Compound & Symmetry & Theory & Result & experimental value \\
\hline
ordered Rb$_{0.25}$Li$_{0.75}$Br & No. 121 & r²SCAN & net magnetization 0.00 μB/atom & - \\
ThBi$_2$ & No. 129 & r²SCAN & cell volume per atom 32.3 Å3/atom & volume = 31.27 Å³/atom (diffraction) \\
SrAuSiH & No. 156 & r²SCAN & net magnetization 0.00 μB/atom & - \\
lenaite (silver iron disulfide) & - & HSE06 & calculated VBM–CBM gap 1.88 eV & AgFeS2 (I-42d): band gap = 0.88 eV (nanostructure, optical measurements on nanowire ensembles) \\
CaRhIr & No. 74 & PBEsol & line resistivity at 8 nm linewidth and 300 K (square cross-section) 83.4 μΩ·cm & - \\
CaZnSn & P63mc & PBEsol & ρ(300 K) 26.7 μΩ·cm & - \\
Pt$_5$AgP & No. 123 & r²SCAN & volume-normalized absorption cross-section of a small spherical particle in water, averaged over λ = 700–1350 nm 4.4 μm² per μm³; volume-normalized absorption cross-section of a small spherical particle in water, averaged over λ = 400–700 nm 15.7 μm² per μm³ & - \\
Li2NiCoO4 & P2/m & r2SCAN+U & formation enthalpy -1.59 eV atom⁻¹ & - \\
CrMoF$_6$ & No. 148 & derived from harmonic phonons (r2SCAN+U, with PBE+U's Born charges) & C$_V$/V (r2SCAN+U, harmonic, T = 298 K) 2.60 MJ/(m³·K) & - \\
(NF$_3$)(BrF$_5$) & No. 8 & r2SCAN+D4 & cell volume per atom 14.7 Å3/atom & - \\
1T-nickel ditelluride & No. 164 & r2SCAN+rVV10 & net magnetization 0.00 μB/atom & - \\
copper silver sulfide (AgCuS) & No. 63 & HSE06 & low-frequency dielectric constant 9.2 & - \\